Calculated properties

We ran BLYP on Ni3PdPt4Pb4 (I4mm) and found that its calculated energy gap is 0.00 eV.
We ran HSE03 on Mg4SnSiO8 (P3m1) (uniaxial strain ε = -2% along [1-100]) and found that its calculated energy gap is 4.53 eV.
We ran HISS on NaCrTe2 (P-3m1) and found that its calculated energy gap is 0.74 eV.
When Sr2HfS4 (Pbam) is calculated with DFT-PBEsol, the calculated energy gap is 1.31 eV.
When MgSn3 (Pm-3m) (on the lattice of LaSn3) is calculated with DFT-PBEsol, the calculated energy gap is 0.00 eV.
When Cd4S3Se (Pm) is calculated with hybrid DFT (HSE06), the calculated energy gap is 1.92 eV.
We ran hybrid DFT (HSE06) on KInBr3 (R3) (fixed KInCl3 cell) and found that its calculated energy gap is 1.70 eV.
When Ca2CdSbBi (Cmc21) is calculated with DFT-PBEsol, the calculated energy gap is 0.00 eV.
We ran HSE03 on CaAl2As2 (P63/mmc) and found that its calculated energy gap is 0.66 eV.
Measurements on ZrGe2 (oC12 (ZrSi2), Cmcm) find a band gap of 0 eV (a metal, no gap). We ran OFR2 on ZrGe2 (P6222) and found that its calculated energy gap is 0.00 eV.
As measured, unstrained BaGe7P12 (R-3) has a band gap of 1.6 eV (powder, diffuse reflectance). When BaGe7P12 (R-3) (+1% (0001) biaxial strain) is calculated with hybrid DFT (HSE06), the calculated energy gap is 1.61 eV.
When double perovskite Sr2AlNbO6 (+3% (001) biaxial strain, out-of-plane dimension fixed) is calculated with M06-2X, the calculated energy gap is 7.77 eV.